Simulation summary

Formula & Symmetry & Theory & Polycrystalline transverse sound velocity [km/s] & Debye temperature ΘD from the average sound velocity [K] & experiment \\
\hline
TaSi & Cmmm & GGA-PBEsol & 2.870 & 383.2 & - \\
wurtzite AlP & P63mc & WC & 4.336 & 525.8 & AlP (F-43m): Debye temperature = 687 K (300 K) \\
α-quartz SiO2 & P3221 & GGA-PBE & 4.128 & 562.2 & transverse speed of sound = 4.09 km/s (295 K, Voigt-Reuss-Hill average of measured elastic constants), Debye temperature = 567 K (from elastic constants, from Voigt-Reuss-Hill speeds of measured elastic constants) \\
monoclinic ScYN2 & Cm & PET-OMat-S (machine-learned potential) & 4.973 & 692.4 & - \\
wurtzite AlN & P63mc & rev-vdW-DF2 & 6.165 & 928.4 & transverse speed of sound = 6333 m/s (wurtzite), Debye temperature = 1150 K (wurtzite) \\
cubic LaOF & F-43m & r²SCAN+rVV10 & 2.982 & 397.7 & - \\
α-Co & P63/mmc & r2SCAN meta-GGA & 2.937 & 446.5 & transverse speed of sound = 3000 m/s, or 3 km/s, Debye temperature = 445 K (low-temperature value) \\
orthorhombic ordered AlSb0.25As0.75 & Pmm2 & GGA-PBEsol & 3.057 & 349.2 & - \\
orthorhombic ordered Ga0.5Al0.5P0.5Sb0.5 & Pmm2 & optB88-vdW & 3.018 & 339.4 & - \\